{"compound": "TaNb2N5", "space_group": "Cmc21", "method": "PET-OMat-S (machine-learned potential)", "ΔH_f [eV atom⁻¹]": -0.91}
{"compound": "Co₂NiAl", "space_group": "No. 123", "system": "-3% uniaxial strain along [110]", "method": "LDA", "minimum optical phonon frequency ω_min at the Γ point (imaginary modes negative) [1/cm]": 195.6}
{"compound": "rock-salt ZrC", "system": "-2% uniaxial strain along [111]", "method": "SG4", "volume [Å³/atom]": 12.6, "lab value": "unstrained ZrC (Fm-3m): volume = 12.98 Å³/atom (298 K, diffraction)"}
{"compound": "LaAgZnGa₂", "space_group": "No. 119", "method": "LAK", "remark": "doubtful: it includes the strain energy of another functional's geometry", "ΔH_f [eV atom⁻¹]": -0.47}
{"compound": "Y₂GaAg", "space_group": "No. 225", "method": "PBEsol", "remark": "doubtful: two programs disagree under PBEsol", "λ": 0.404}
{"compound": "RbHgBiBrCl₅", "space_group": "No. 1", "method": "PBEsol", "average high-frequency dielectric constant": 3.359, "directionally averaged long-wavelength refractive index": 1.833}
{"compound": "Cs3TaS2Se2", "space_group": "Fmm2", "system": "+2% biaxial strain in the (001) plane", "method": "PBEsol", "calculated smallest direct gap [eV]": 2.491}
{"compound": "AgZrZn₂", "space_group": "No. 123", "method": "r²SCAN+SOC", "mean density of states in a window of roughly ±0.2 eV centred on E_F [states/eV per atom]": 0.519, "Fermi velocity averaged over the Fermi surface [10⁵ m/s]": 6.140}
{"compound": "Sc3Sb2S", "space_group": "P-3m1", "method": "PBEsol", "single-crystal elastic constant C33 [GPa]": 127.8, "single-crystal elastic constant C44 [GPa]": 68.10, "directionally averaged bare plasma frequency [eV]": 3.295, "ab-plane unscreened plasma frequency [eV]": 3.714, "Drude ħω_p (c-axis component) [eV]": 2.230, "⟨ρλ⟩ (orientational average) [10⁻¹⁶ Ω m²]": 23.49}
{"compound": "Sc₆LiCd₂Ga₃", "space_group": "No. 71", "method": "HSE06", "volume [Å³/atom]": 19.9}
{"compound": "Y₂Sc₂AlN₅", "space_group": "No. 71", "method": "r2SCAN", "hole effective mass m_h* harmonically averaged over directions [m_0]": 0.397}
{"compound": "In₄Ga₂As₃Sb₃", "space_group": "No. 156", "system": "+1% uniaxial strain along [1-100], other dimensions held", "method": "r2SCAN", "average nearest-neighbour interatomic distance [Å]": 2.647, "shortest As–X distance (X in the first shell) [Å]": 2.473, "longest center-to-vertex distance in the As coordination polyhedron [Å]": 2.689}